When hexagonal Th5Sb3 (space group P63/mcm) is calculated with DFT-PBEsol (remark: without LO-TO splitting), the highest optical phonon frequency at Γ is 165 cm-1. We ran PBE+U on trirutile CoSb2O6 and found that its maximum atom-resolved spin moment is 2.654 μB. When it is measured, the ordered moment is 3.3 μB (powder, for Co, neutron diffraction). We ran DFT-PBE on Sr2TiNbO6 (space group P4/mmm) and found that its average volume per atom is 13 Å³/atom. When BaNiO3-type BaTiS3 (at a pressure of 6 GPa) is calculated with DFT-r2SCAN, the calculated bandgap energy is 0.0 eV. Experiment gives BaTiS3 (P63/mmc) at ambient pressure a band gap of 0.27 eV (lowest infrared absorption edge). We ran DFT-PBE on monoclinic ordered Sc0.8Al0.2N (space group C2/m) ((010) biaxial strain, ε = +1.5%) and found that its average volume per atom is 11 Å³/atom. We ran DFT-PBE on orthorhombic CoNi3O4 (space group Cmmm) and found that its DOS spin polarization near E_F is -33.42 % and its maximum atom-resolved spin moment is 2.476 μB. We ran DFT (LDA) on CdI2-type VTe2 and found that its mean density of states in a window of roughly ±0.2 eV centred on E_F is 0.734 states/eV per atom, its mean Fermi speed is 3.060 10⁵ m/s, its DOS spin polarization near E_F is 0.36 % and its maximum atom-resolved spin moment is 0.712 μB. When xenotime YPO4 (space group I41/amd) is calculated with MACE-MPA-0 (machine-learned potential), the average volume per atom is 12 Å³/atom. In experiments on it, the volume is 11.87 Å³/atom (diffraction). When zinc-blende GaAs ((110) biaxial strain, ε = +2.4%) is calculated with DFT (LDA), the calculated bandgap energy is 0.0 eV. In experiments on unstrained GaAs (F-43m), the band gap is 1.4 eV (300 K). We ran GFN1-xTB (tight binding) on monoclinic ordered Sn0.2Si0.8C (space group Cm) (remark: doubtful) and found that its hole conductivity effective mass (directional harmonic mean) is 0.920 m₀. When cubic Ce3Tl (space group Pm-3m) is calculated with DFT-PBEsol, the mean density of states in a window of roughly ±0.2 eV centred on E_F is 3.320 states/eV per atom, the mean Fermi speed is 1.257 10⁵ m/s, the DOS spin polarization near E_F is 36.50 % and the maximum atom-resolved spin moment is 0.651 μB. We ran GLLB-SC on AlIn2Ga3N6 (space group Cm) (+1.5% uniaxial strain along [100], other dimensions held) and found that its average electron effective mass is 0.15 m₀.